Calculations on Ru2NbN3 (P-3m1) with SevenNet-0 (machine-learned potential) (remark: doubtful: it relaxed to a cell whose proportions differ from the given one's by over 8%; without LO-TO splitting) yield a top zone-centre optical mode of 574 cm⁻¹.

With DFT (PBE), we obtain for cubic perovskite RbZnF3 (Pm-3m) (+1.5% biaxial strain in the (111) plane, other dimensions held) (remark: without LO-TO splitting) a top zone-centre optical mode of 306 cm⁻¹.

Calculations on trigonal tellurium (+3.6% [0001] uniaxial strain, lateral dimensions fixed) with SevenNet-l3i5+D3(BJ) (machine-learned potential) (remark: doubtful: it relaxed to a cell whose proportions differ from the given one's by over 8%; without LO-TO splitting) yield a top zone-centre optical mode of 86 cm⁻¹. When unstrained Te (crystalline tellurium, P3121) is measured, the highest zone-centre phonon is 142 cm⁻¹ (Raman scattering).

With DFT (PBE), we obtain for wurtzite InSb (P63mc) (remark: without LO-TO splitting) a top zone-centre optical mode of 167 cm⁻¹. Measurements on InSb (F-43m) find a highest zone-centre phonon of 184.8 cm⁻¹.